Task: estimate the HISS result for a substitutional indium impurity at the tungsten site (6-fold site) in a sheet of WSTe (site fraction 1/12) (remark: doubtful).
Answer: theoretical max. energy gap near E_F 0.871 eV and theoretical energy of the lowest unoccupied state relative to the highest occupied state 0.871 eV

Task: estimate the r2SCAN-L result for Bi substituting for Sn (site 1 of 2) in BaSrSn2Se4 (P2/m) (1 in 8).
Answer: theoretical max. energy gap near E_F 0.858 eV and theoretical energy of the lowest unoccupied state relative to the highest occupied state 0.000 eV

Task: estimate the mBEEF result for a substitutional bismuth impurity at the selenium site in Ni3Se4O10Cl2 (C2/m, No. 12) (site fraction 1/8) (remark: not the ground state).
Answer: theoretical max. energy gap near E_F 1.645 eV and theoretical energy of the lowest unoccupied state relative to the highest occupied state 0.016 eV

Task: estimate the r²SCAN result for Al5GaAs5Sb (Pm, No. 6).
Answer: theoretical max. energy gap near E_F 1.213 eV and theoretical energy of the lowest unoccupied state relative to the highest occupied state 1.213 eV

Task: estimate the GGA-PBEsol result for a neutral bismuth vacancy in BiCd2YO6 (R3, No. 146) (calculated in a cell of 40 atoms) (remark: doubtful).
Answer: theoretical max. energy gap near E_F 0.674 eV

Task: estimate the HSE result for a substitutional antimony impurity at the sulfur site (site 2 of 2) in YPS (Pnma, No. 62) (site fraction 1/16).
Answer: theoretical max. energy gap near E_F 0.343 eV and theoretical energy of the lowest unoccupied state relative to the highest occupied state 0.000 eV

Task: estimate the vdW-DF3-opt2 result for ScBiO3 (R-3).
Answer: theoretical max. energy gap near E_F 2.127 eV and theoretical energy of the lowest unoccupied state relative to the highest occupied state 2.127 eV

Task: estimate the HSE result for a neutral N vacancy (next to 1 Al, 2 Sc and 3 Y) in Y3Sc4AlN8 (P2) (32-atom cell).
Answer: theoretical max. energy gap near E_F 0.488 eV and theoretical energy of the lowest unoccupied state relative to the highest occupied state 0.000 eV

In the lab, ZnSrO2 (Pnma) shows a band gap of 3.95 eV (nanostructure, optical absorption edge).
Task: estimate the DD-RSH-CAM result for ZnSrO2 (P3121, No. 152).
Answer: theoretical max. energy gap near E_F 5.532 eV and theoretical energy of the lowest unoccupied state relative to the highest occupied state 5.532 eV

Q: What does DFT-LDA give for a substitutional aluminum impurity at the cadmium site in Zn3CdTe4 (P1, No. 1) (site fraction 1/4)?
A: The theoretical max. energy gap near E_F is 0.909 eV and the theoretical energy of the lowest unoccupied state relative to the highest occupied state is 0.000 eV.

Task: estimate the HSE result for neutral interstitial chlorine in Sr3AsClBr2 (P4/mmm, No. 123) (calculated in a cell of 28 atoms).
Answer: theoretical max. energy gap near E_F 2.606 eV and theoretical energy of the lowest unoccupied state relative to the highest occupied state 0.000 eV

Task: estimate the HSE result for a substitutional iodine impurity at the chlorine site in MnRb2Cl6 (Fm-3m, No. 225) (site fraction 1/24).
Answer: theoretical max. energy gap near E_F 1.270 eV, theoretical energy of the lowest unoccupied state relative to the highest occupied state 1.270 eV, total magnetization of the cell 12 Bohr magnetons and highest spin moment of any atom 3.445 Bohr magnetons

Q: What does HSE06+D3(BJ) give for Se substituting for Cl (site 1 of 3) in Zr2BrCl5 (Amm2) (1 in 20)?
A: The theoretical max. energy gap near E_F is 0.573 eV.

Q: What does DD-RSH-CAM give for a neutral Cd vacancy (site 2 of 2) in Mg2Cd2Zn3O7 (R3m) (42-atom cell) (remark: doubtful)?
A: The theoretical max. energy gap near E_F is 1.238 eV.

Q: What does PBEsol+D3(BJ) give for a neutral gallium vacancy in GaGeSe (R-3m, No. 166) (calculated in a cell of 24 atoms)?
A: The theoretical max. energy gap near E_F is 0.213 eV and the theoretical energy of the lowest unoccupied state relative to the highest occupied state is 0.000 eV.

Task: estimate the PBE0 result for a neutral H interstitial in ZrVO4 (P2/c) (24-atom cell) (remark: doubtful).
Answer: theoretical max. energy gap near E_F 2.523 eV

Q: What does HSE give for the neutral fluorine interstitial in Cd4Mg2S3Se3 (P2/m, No. 10) (calculated in a cell of 24 atoms) (remark: doubtful: a hybrid seldom loses a moment, so this one has probably kept a false state from its start)?
A: The theoretical max. energy gap near E_F is 0.681 eV, the theoretical energy of the lowest unoccupied state relative to the highest occupied state is 0.000 eV, the total magnetization of the cell is 0.000 Bohr magnetons and the highest spin moment of any atom is 0.000 Bohr magnetons.

Experimentally, undoped ZrSiO4 (I41/amd) has a band gap of 7.1 eV (estimate from synchrotron-excited luminescence spectra).
Task: estimate the GAM result for a substitutional germanium impurity at the silicon site in reidite (ZrSiO4) (I41/a, No. 88) (site fraction 1/8).
Answer: theoretical max. energy gap near E_F 4.185 eV and theoretical energy of the lowest unoccupied state relative to the highest occupied state 4.185 eV

Experimentally, undoped LaF3 (P-3c1) has an optical gap of 10.1 eV (295 K, synchrotron VUV absorption edge).
Q: What does GGA-PBEsol give for a substitutional selenium impurity at the fluorine site (next to 8 F and 4 La) in trigonal LaF3 (site fraction 1/18)?
A: The theoretical max. energy gap near E_F is 2.542 eV and the theoretical energy of the lowest unoccupied state relative to the highest occupied state is 0.715 eV.

Q: What does HSE give for neutral antimony on the arsenic site (next to 4 Al) in Al3InAs3Sb (P3m1, No. 156) (calculated in a cell of 32 atoms)?
A: The theoretical max. energy gap near E_F is 1.161 eV and the theoretical energy of the lowest unoccupied state relative to the highest occupied state is 1.161 eV.

Task: estimate the r2SCAN-L result for a neutral Sn vacancy (site 3 of 5) in Mg3Sn5O8 (Pm) (32-atom cell).
Answer: theoretical max. energy gap near E_F 0.648 eV and theoretical energy of the lowest unoccupied state relative to the highest occupied state 0.000 eV

Q: What does PBE0 give for Pd3Pt3S11Cl (Cm, No. 8) (two dopants in close proximity)?
A: The theoretical max. energy gap near E_F is 0.900 eV and the theoretical energy of the lowest unoccupied state relative to the highest occupied state is 0.616 eV.

Task: estimate the DD-r2SCANH result for a neutral germanium vacancy in TiGeO4 (I41md, No. 109) (calculated in a cell of 48 atoms) (remark: doubtful: the moment doesn't fit the electron count, so bands are partly filled on this k-mesh).
Answer: theoretical max. energy gap near E_F 1.280 eV, theoretical energy of the lowest unoccupied state relative to the highest occupied state 0.000 eV, total magnetization of the cell 3.75 Bohr magnetons and highest spin moment of any atom 0.756 Bohr magnetons

Task: estimate the HSE result for a substitutional antimony impurity at the calcium site in K2NiF4-type Ca2SiO4 (site fraction 1/10) (remark: doubtful: the run may have ended in a false, metastable or unconverged electronic or spin state).
Answer: theoretical max. energy gap near E_F 3.686 eV and theoretical energy of the lowest unoccupied state relative to the highest occupied state 0.000 eV